formula  space group  system  theory  remark  result  measured
rhombohedral Pd₃Se₂  R32  -  r²SCAN+rVV10  -  elastic shear modulus 33 GPa; Young modulus 90 GPa  -
orthorhombic BaZrTe₃  Pnma  -  r2SCAN meta-GGA  -  high-frequency dielectric constant ε_∞ (r2SCAN) 14.74  -
tetragonal GeSiS₄  I4̄  nickel-for-silicon substitution  r²SCAN, against HSE06's band edges  -  donor depth below E_c 3.05 eV; energy of the defect's acceptor level (E_VBM = 0) 1.41 eV; depth of the deepest CTL from the closest band edge 1.41 eV  -
rhombohedral InGaAsP  R3m  tungsten-for-indium substitution  the study of a defect in HSE06 (with r²SCAN+rVV10's lattice and size correction)  -  donor level below the CBM (HSE06) 0.03 eV; HSE06-calculated depth ΔE of the deepest defect level from the closer of E_c and E_v 0.03 eV  -
orthorhombic Y₂TiN₃  Immm  -  DFT (PBEsol)  94% if the elements aren't told apart  fraction of the Wulff shape covered by the predominant {hkl} family 59 %  -
monoclinic Hf₈GeTe₇Se₃₂  C2/m  -  vdW-DF-cx  -  net spin moment 0.00 μ_B/atom  -
rhombohedral Sc₃Te₄  R3m  -  r²SCAN+rVV10  -  incompressibility 34 GPa  -
Be35NbO36  P1  -  r2SCAN meta-GGA  -  formation energy per atom -2.85 eV atom⁻¹  -
(0 1 0)-oriented orthorhombic CdZn₂Te₃ surface  Imm2  -  r2SCAN meta-GGA  -  surface energy 0.29 J/m2  -
LiCl  P63mc  -  HSE06 hybrid DFT  -  calculated lowest direct bandgap 7.40 eV  LiCl (Fm-3m): optical gap 8.6 eV (lowest absorption peak)
tetragonal KCuTe₂  P4₂/ncm  -  HSE06 hybrid DFT  -  calculated band gap 1.17 eV  -
monoclinic Ag₂SnTe₂S  Cc  -  r2SCAN meta-GGA  -  incompressibility 41 GPa  -
orthorhombic Zr₂TiN  Immm  pH: 0  a Pourbaix diagram (r²SCAN, with tabulated energies of ions and oxides)  -  energy above the Pourbaix hull at pH = 0 and E = 0.34 V 4.21 eV atom⁻¹; proportion of atoms other than O and H forming aqueous or gaseous species at 0.34 V and pH 0 50 %; volume ratio of oxygen-containing solid products to the parent phase at pH 0 and 0.34 V 1.0  -
Cs2Bi2O5  P1  -  r2SCAN meta-GGA  -  elastic shear modulus 13 GPa; Young modulus 33 GPa  -
(1 0 1)-oriented monoclinic Ca₃Ga₂N₄ surface  C2/c  against: water  band alignment in DD-RSH-CAM (as a correction to r²SCAN+rVV10)  -  height of the DD-RSH-CAM conduction band edge above the water reduction level at pH 7 3.84 eV; VBM depth below the O₂/H₂O level at pH 7 (DD-RSH-CAM) -1.48 eV; DD-RSH-CAM minimum band-edge margin for straddling the water redox potentials at neutral pH -1.48 eV  -
tetragonal ZnIn₂O₄ (zinc indate)  P4₁22  (1 1 0) facet  r2SCAN meta-GGA  -  surface energy 1.01 J/m2  -
rhombohedral Sr₃Al₂O₆ (tristrontium aluminate)  R3  -  r2SCAN meta-GGA  -  elastic shear modulus 41 GPa; Young modulus 107 GPa  -
(1 0 0)-oriented cubic Co₂FePb surface  Fm3̄m  -  r2SCAN meta-GGA  -  surface energy 0.65 J/m2  -
orthorhombic CrOF  Pmmn  -  r²SCAN+U+rVV10  -  net spin moment 0.00 μ_B/atom  -
orthorhombic Hf₃PdC  Cmcm  -  r2SCAN meta-GGA  -  average volume per atom 17.0 Å3/atom  -
(0 0 1)-oriented orthorhombic CaLaGe₂ surface  Amm2  -  RPBE  -  adsorption energy of intact N₂ (RPBE) -0.52 eV  -
orthorhombic Ca₄Ag₃Zn  Pmm2  -  r2SCAN meta-GGA  -  elastic shear modulus 17 GPa; Young modulus 43 GPa  -
baddeleyite-type hafnia  -  -  PBE0  -  calculated lowest direct bandgap 6.55 eV; calculated density 10.08 g/cm3; energy relative to competing phases -380 meV atom⁻¹  smallest direct gap 5.61 eV (monoclinic, powder, 300 K, diffuse reflectance), density 10.108 g/cm³ (monoclinic, baddeleyite type, 298 K, X-ray density)
tetragonal Cs₃W₂N₅  I4₁  -  an optimally tuned hybrid (PBE-based)  -  tuned short-range exact-exchange mixing parameter 16.1 %; Wannier function spread (tuning orbital) 2.29 Å²  -